Ni3Pt3P2 (P-4m2)
functional: PET-OMat-S (machine-learned potential)
volume: 13 Å³/atom

GaCuSSe (Cc), under 8 GPa
functional: DFT (PBEsol)
volume: 18 Å³/atom

Zn4Te3S (Cc), P1 order with 42% unlike pairs
functional: Stillinger-Weber (force field)
volume: 26 Å³/atom

Ni3CoB2 (Fmm2)
functional: DFT (PBEsol)
volume: 8 Å³/atom

Al8ZrBa (C2/m), +1.2% strain applied along the [010] axis
functional: MACE-MPA-0 (machine-learned potential)
volume: 21 Å³/atom

Co6NbTi (P-6m2)
functional: DFT (PBEsol)
volume: 11 Å³/atom

Ni3As4O6F6 (I-43m)
functional: PBE+U
volume: 14 Å³/atom

Co4Sm3Si16 (I4/mmm)
functional: DFT (PBE)
volume: 16 Å³/atom

MoWO6 (Cmm2), +1% strain applied along the [010] axis
functional: SevenNet-l3i5 (machine-learned potential)
volume: 15 Å³/atom

AlSc4Y3N8 (Pm)
functional: PET-OMat-S (machine-learned potential)
volume: 12 Å³/atom

ceria (CeO2) (Fm-3m), -2% uniaxial strain along [110]
functional: DFT (PBE)
volume: 14 Å³/atom
experimental value: unstrained CeO2 (Fm-3m): volume 13.19 Å³/atom (295 K, diffraction)

In5GaAs6 (Pm), +0.75% biaxial strain in the (010) plane
functional: PET-OMAD-S (machine-learned potential)
volume: 28 Å³/atom

kochkarite (PbBi4Te7) (P-3m1), +2.4% uniaxial strain along [11-20]
functional: PBE+D3(BJ)
volume: 34 Å³/atom

cubic perovskite PbSnO3 (Pm-3m)
functional: DFT (PBE)
volume: 14 Å³/atom
experimental value: PbSnO3 (Fd-3m): volume 15.39 Å³/atom (diffraction)

Al3NiRu2 (Cmmm), (001)-plane biaxial strain: +0.75%
functional: SevenNet-l3i5 (machine-learned potential)
volume: 13 Å³/atom

GeSi2C2 (R3m), under 1.5 GPa
functional: rev-vdW-DF2
volume: 13 Å³/atom

Al2ScN3 (P63mc)
functional: SevenNet-l3i5 (machine-learned potential)
volume: 12 Å³/atom

SnCuAg2 (Pmn21), (100)-plane biaxial strain: +0.8%
functional: MACE-MPA-0 (machine-learned potential)
volume: 18 Å³/atom

zirconium titanate (I-4m2)
functional: PET-OMat-S+D3(BJ) (machine-learned potential)
volume: 13 Å³/atom

MoW3Se8 (Imm2), (010)-plane biaxial strain: -1.5%
functional: PET-OMat-S+D3(BJ) (machine-learned potential)
volume: 20 Å³/atom

MnAg2Si (Fm-3m)
functional: PET-OMat-S (machine-learned potential)
volume: 16 Å³/atom

ZrCuAl4 (Cmme)
functional: DFT (PBEsol)
volume: 17 Å³/atom

SnSi2O6 (C2)
functional: PET-MAD-S 1.6 (machine-learned potential)
volume: 14 Å³/atom

CuZnMg (Imma)
functional: DFT-LDA
volume: 14 Å³/atom